DFT results

Experimentally, S2Sn (P-3m1) has an electron affinity of 4.16 eV (single crystal, 300 K, slight surface contamination, possible band bending, XPS and IPES). Within HSE06@PBE, a free-standing 2D crystal of 1T-S<sub>2</sub>Sn (1 ML) is found to have an electron affinity (EA) of 4.94 eV. Within optB86b-vdW, a free-standing 2D crystal of monoclinic As<sub>2</sub>Te<sub>3</sub> (2-layer) is found to have an electron affinity (EA) of 4.35 eV. Within PBE0@PBE, the Ge<sub>2</sub>N<sub>4</sub>Si(010) surface (No. 11) (thickness t = 6.0 Å) is found to have an E<sub>vac</sub> − E<sub>VBM</sub> of 7.42 eV. A sheet of GaAsP2Se6 (R3) (1 layer) was studied in optB88-vdW (remark: doubtful: it includes the strain energy of another functional's geometry), where its formation enthalpy equals -0.03 eV atom⁻¹. Within AM05, GeCSi3 (Cm) (remark: doubtful: it includes the strain energy of another functional's geometry) is found to have a formation enthalpy of 0.22 eV atom⁻¹. Within MACE-MPA-0 (machine-learned potential), TaNbP2 (P-6m2) (remark: without LO-TO splitting) is found to have a top zone-centre optical mode of 251 cm^-1. AuF<sub>4</sub>Na (No. 140) was studied in PBE+D3, where its computed HOMO-LUMO energy gap ΔE<sub>HL</sub> equals 1.995 eV. Measurements on ZnO (P63mc) find an ionisation energy of 7.92 eV. Within PBE0@PBE, the (110) surface of ZnO (F-43m) (9.8 Å film) is found to have an E<sub>vac</sub> − E<sub>VBM</sub> of 7.90 eV. Ga substituting for C in CSiO4 (I41md) (12.5% Ga) was studied in GGA-PBEsol, where its net spin magnetization integrated over the cell equals 1 μB and its max. atomic spin moment m<sub>s</sub> equals 0.344 μB. A slab cut parallel to the (110) plane of AlNi (approx. thickness 8 Å, Ge instead of the outermost Al) was studied in GGA-PBEsol, where its computed band gap equals 0.00 eV. Experimentally, S (α, orthorhombic, Fddd) has a Debye temperature of 527 K (298 K). S (No. 221) was studied in PET-OMat-S (machine-learned potential), where its longitudinal acoustic velocity (polycrystalline average) equals 6.269 km/s, its polycrystalline shear wave velocity equals 2.753 km/s and its Debye temperature Θ<sub>D</sub> from the average sound velocity equals 358.3 K. Within GGA-PBE, a Te dopant on a Cl site (7-fold site) in Cl<sub>3</sub>Cs<sub>2</sub>Li (No. 11) (site fraction 1/12) is found to have a net spin magnetization integrated over the cell of 1.006 μB and a max. atomic spin moment m<sub>s</sub> of 0.431 μB. Experiment gives B2C2Y (P4/mbm) a Debye temperature of 680 K (polycrystal, calorimetric, T^3 term of the heat capacity). Within PET-MAD-S 1.6 (machine-learned potential), B<sub>2</sub>C<sub>2</sub>Y (No. 127) is found to have a single-crystal elastic constant C44 of 73.65 GPa, a Hill-averaged Poisson ratio of 0.255, a longitudinal acoustic velocity (polycrystalline average) of 8.579 km/s, a polycrystalline shear wave velocity of 4.919 km/s and a Debye temperature Θ<sub>D</sub> from the average sound velocity of 745.6 K. Within WC, the L12 Pd<sub>3</sub>Ti(111) surface (No. 221) (thickness t = 8.9 Å) is found to have a DOS near E<sub>F</sub> (about ±0.2 eV) of 0.458 states/eV per atom. A Sn dopant on a Bi site in beta-Bi<sub>2</sub>Pd (doped at 1 in 18, biaxially strained by -1.2% in the (001) plane) was studied in MACE-MPA-0 (machine-learned potential) (remark: doubtful: it includes the strain energy of another functional's geometry), where its ΔE<sub>sub</sub> equals -0.06 eV. Within r²SCAN, the HfN(10-10) surface (No. 194) (thickness t = 13.6 Å) is found to have a DOS near E<sub>F</sub> (about ±0.2 eV) of 0.312 states/eV per atom.